crystal, symmetry, case, measured, functional, remark, result
Hf2CN, C2/m, -, -, PET-OMat-S (machine-learned potential), -, formation energy -1.47 eV/atom
WTiO4, P21/c, "(001) surface, 5.0 Å film", -, optB88-vdW, doubtful: it includes the strain energy of another functional's geometry, surface energy 1.30 J/m2
HfO2, Pca21, "Nb substituting for Hf, 12.5% Nb", -, DFT-PBEsol, -, net spin moment of the cell 1 μB; largest spin moment on one atom 0.687 μB
WVO4, Cmmm, "(010) surface, 3.4 Å film", -, WC, -, work function 4.93 eV
(100) YAgTe2 surface, P-421m, 10.4 Å film, -, DFT-PBEsol, -, electron affinity 4.65 eV
SiS2, -, sheet, -, DFT-PBE, -, electron affinity 3.17 eV
YSc2In3AlGaN8, Cm, -, -, DFT-PBE, -, formation energy -0.84 eV/atom
(11-20) α-lithium aluminum oxide surface, R-3m, 5.6 Å film, -, CHGNet 0.3.0 (machine-learned potential), -, surface energy 1.42 J/m2
ordered Ta0.75Nb0.25NO, P1, -, -, PET-OMat-S (machine-learned potential), -, volume 10.9 Å³/atom
(0001) Au2InGa2 surface, P63/mmc, 12.8 Å film, -, DFT-PBEsol, doubtful, work function 4.17 eV
rhombohedral tungsten disulphide, -, "ultrathin sheet, 3 layers", "WS2 (R3m): optical gap 2.02 eV (film, 1 layer, photoluminescence band centre)", rev-vdW-DF2, -, calculated band gap 1.22 eV
altaite (lead(II) telluride), -, -, volume 33.73 Å³/atom (diffraction), DFT-PBE, -, volume 35.7 Å³/atom
(100) CaBe2Ge2-type LaNi2As2 surface, -, 8.4 Å film, -, DFT-PBE, -, work function 3.95 eV
ordered Nb3Al0.5In0.5, Pm-3, -, -, DFT (r2SCAN), doubtful: the cell and its end members may not have kept one structure, energy of mixing from Nb3Al and Nb3In in the Pm-3n structure 0.653 meV/atom
copper indium oxide (CuInO2), P3m1, "(11-20) surface, 6.9 Å film", -, DFT-PBEsol, -, electron affinity 4.69 eV
(010) AlBN2 surface, Pmc21, 20.1 Å film, -, DFT (r2SCAN), -, surface energy 3.04 J/m2
orthorhombic platinum silicide, -, "zinc on the platinum site, 1 in 16", -, DFT-PBE, -, lattice constant a 5.643 Å; lattice constant b 3.640 Å; lattice constant c 5.993 Å; mean distance from the doped site to its 10 nearest neighbours 2.685 Å; change in volume per atom 0.137 %
RuRhAgAl, F-43m, "neutral Al-on-Ru antisite, 32-atom cell", -, DFT-PBE, -, density of states within about 0.4 eV of the Fermi level 0.970 states/eV per atom
WC-type NbN, P-6m2, "(11-20) surface, 8.8 Å film", -, DFT-PBEsol, -, density of states within about 0.2 eV of the Fermi level 0.548 states/eV per atom
W2Mo, -, "(001) film, about 14 Å thick, with Ta for the outermost W", -, DFT-PBE, -, work function 4.12 eV
(100) ordered Hf0.5Ti0.5O2 surface, Pmma, 5.9 Å film, -, DFT-PBE, -, ionization energy 6.52 eV
ZrPCl, P3m1, "S substituting for Cl, under +0.8% of biaxial strain in the (0001) plane, 1 in 9", -, PBE+D3(BJ), -, lattice constant a 3.691 Å; lattice constant c 5.817 Å; mean distance from the doped site to its 3 nearest neighbours 2.583 Å; change in volume per atom -1.397 %
NbSiC2, P63mc, "(10-10) surface, 8.2 Å film", -, DFT (r2SCAN), -, work function 3.91 eV
TiSiC2, R3m, -, -, MS2, -, calculated band gap 1.42 eV